Computed values

Within optB88-vdW, Pt2In3Sn (R3m, no. 160) is found to have an average volume per atom of 23 Å³ per atom.
Within PBE, wurtzite AlN (P63mc) is found to have an average volume per atom of 11 Å³ per atom. Measurements on it find a volume of 10.43 Å³/atom (diffraction).
Cs4As3Cl3 (Cm, no. 8) (+1% biaxial strain in the (001) plane) was studied in r²SCAN, where its average volume per atom equals 43 Å³ per atom.
Within PET-OMat-S (machine-learned potential), SnGe2Te3 (I4/mmm) (at 1.5 GPa) is found to have an average volume per atom of 28 Å³ per atom.